Computed values

## SnGe3O4 (Pm)
HSE03 results
calculated E_g^dir: 2.209 eV

## MoSeS (P-3m1), +1.6% biaxial strain in the (0001) plane, other dimensions held
GLLB-SC results
calculated E_g^dir: 0.681 eV

## cubic perovskite BaTiO3
GW (G0W0 from PBE) results
calculated E_g^dir: 3.218 eV
experiment: band gap 3.41 eV (thermal gap from high-temperature equilibrium conductivity (above 600 C), conductivity minimum vs PO2)

## Bi2OSeCl2 (P-4m2)
PBEsol results
calculated E_g^dir: 1.356 eV

## Ga2InN3 (P-3m1)
HSEsol results
calculated E_g^dir: 2.525 eV

## CdZnSn2O6 (R3), ε_biax = -0.5% in the (0001) plane
PBE results
calculated E_g^dir: 1.207 eV

## HfTiSi2O8 (I-4m2)
MS2 results
calculated E_g^dir: 3.158 eV

## SiO2 (I41/amd)
PBE0@PBE results
calculated E_g^dir: 9.726 eV
experiment: SiO2 (P42/mnm): optical gap 8.75 eV (single crystal, 290 K, optical absorption threshold)

## 8H-ZnS, ε_biax = +2.4% in the (0001) plane
HSE06@PBE results
calculated E_g^dir: 3.032 eV
experiment: unstrained ZnS (8H, P63mc): band gap 3.83 eV

## Sc3GaAl2N6 (Cm), same cell size and shape as Sc3InAl2N6
PBEsol results
calculated E_g^dir: 2.543 eV

## WMoSe4 (Cc)
r²SCAN+rVV10 results
calculated E_g^dir: 1.193 eV
experiment: WMoSe4 (alloy, P63/mmc): smallest direct gap 1.56 eV (optical absorption at room temperature)

## MoSeTe (P-6m2), ε_biax = -2% in the (0001) plane
GW (G0W0 from PBE) results
remark: doubtful
calculated E_g^dir: 1.099 eV

## KScHf2O6 (Amm2)
PBE results
calculated E_g^dir: 3.608 eV

## ScTeCl, sheet, on the lattice of GaTeCl
PBE results
calculated E_g^dir: 2.139 eV

## hexagonal LaCl3
HSE06 results
calculated E_g^dir: 5.709 eV
experiment: band gap 7.0 eV

## HfSi5N8 (Pm)
PBE results
calculated E_g^dir: 3.089 eV